* hexagonal Rh2Cu3Al3 in #187: SevenNet-l3i5 (machine-learned potential) atomic volume 14.8 Å^3/atom
* CdI2 (cadmium iodide), 2D sheet: r2SCAN+D3(BJ) average in-plane Young's modulus Y_2D 26.05 N/m
* orthorhombic Nd2Ni7Si4 in #31: DFT-PBE unit-cell parameter a 3.818 Å, unit cell dimension b 9.233 Å, cell parameter along the c axis 10.66 Å
* tetragonal TlGaTe2 (thallium gallium telluride) in #140, uniaxial ε_[001] = -4.5%, ε_⊥ = 0: MACE-MPA-0 (machine-learned potential) elastic strain energy 14.27 meV per atom, applied uniaxial stress (σ > 0 for tension) -3.097 GPa
* tetragonal CuS (copper(II) sulfide) in #131, external pressure of 20 GPa: DFT (LDA) (remark: without LO-TO splitting) top zone-centre optical mode 447 cm-1; vs experimental value: CuS (P63/mmc): highest zone-centre phonon = 475 cm⁻¹ (film, Raman spectroscopy)
* trigonal Ga4Al2NAs5 in #156: DFT-PBEsol heat of formation -0.22 eV/atom
* trigonal NiBr2 (nickel bromide) in #164, starting from the octahedral 1T polytype: LDA (VWN) largest atomic spin magnetic moment 1.341 μ_B; vs experimental value: NiBr2 (CdCl2 type, R-3m): ordered moment = 2 μB (for Ni)
* monoclinic YTaO4 (yttrium tantalate) in #14: DFT-PBEsol atomic volume 13.0 Å^3/atom; vs experimental value: YTaO4 (P2/c): volume = 12.22 Å³/atom (diffraction)
* FeAuGa2 in P4/mmm: DFT-PBE D(E) averaged from about 0.2 eV below to about 0.2 eV above E_F 0.474 states/eV per atom, ⟨v_F⟩ 4.109 10⁵ m/s
* orthorhombic Ge3Si2C in #44, external pressure of 10 GPa: GFN1-xTB (tight binding) atomic volume 17.5 Å^3/atom
* tetragonal Ce3ZrO8 in #123: DFT-r2SCAN atomic volume 12.8 Å^3/atom
* trigonal CdZnSeTe in #156, -3% [1-100] uniaxial strain: DFT-PBE calculated energy gap 0.55 eV
* trigonal In2GaSb3 in #156: PET-OMAD-S (machine-learned potential) lowest zone-center optical phonon frequency (negative if imaginary) 34.23 cm-1
* orthorhombic Hf3Zn in #25: DFT-PBEsol bulk modulus K 107 GPa
* cubic Ba2SnTiO6 in #225: DFT-PBE ε_s 37.0
* monoclinic Zr2Ta5C7 in #12, -0.8% [001] uniaxial strain: MACE-MPA-0 (machine-learned potential) elastic strain energy 1.365 meV per atom, applied uniaxial stress (σ > 0 for tension) -4.727 GPa
* monoclinic Al10P8SbAs in #6: DFT (LDA) (remark: doubtful: it includes the strain energy of another functional's geometry) heat of formation -0.51 eV/atom
* 6H-barium titanate, +2% [1-100] uniaxial strain: DFT-PBE elastic strain energy 3.459 meV per atom, applied uniaxial stress (σ > 0 for tension) 4.014 GPa
* monoclinic Y3In3AlGaN8 in #8, -1.2% [001] uniaxial strain: DFT (LDA) unit-cell parameter a 21.09 Å, unit cell dimension b 3.272 Å, cell parameter along the c axis 5.584 Å, volumetric mass density 7.094 g cm⁻³, mean NN distance 2.221 Å, minimum distance from Al to its nearest neighbors 2.035 Å
* cubic DyPtBi in #216: DFT-r2SCAN C12 51.82 GPa, C44 49.14 GPa, largest atomic spin magnetic moment 4.856 μ_B, Hill-averaged Poisson ratio 0.260, polycrystalline longitudinal sound velocity 3.286 km/s, S-wave velocity of the polycrystalline material 1.873 km/s
* PtS in P42/mmc, +1% biaxial strain in the (001) plane: DFT-PBEsol (remark: without LO-TO splitting) top zone-centre optical mode 473 cm-1
* tetragonal Ge2CO2 in #119, -1.6% (001) biaxial strain: HSE06@PBE calculated energy gap 2.84 eV
* orthorhombic SnGeSeTe in #31, -0.75% [100] uniaxial strain: PBE+SOC (remark: doubtful: the gap is so narrow that the bands may be crossed or inverted) calculated direct gap E_g,dir 0.472 eV
* ZnTe (zinc telluride), +2.4% (001) biaxial strain: BLYP+D3 elastic strain energy 5.220 meV per atom, average in-plane stress (σ_xx + σ_yy)/2 (tensile > 0) 1.152 GPa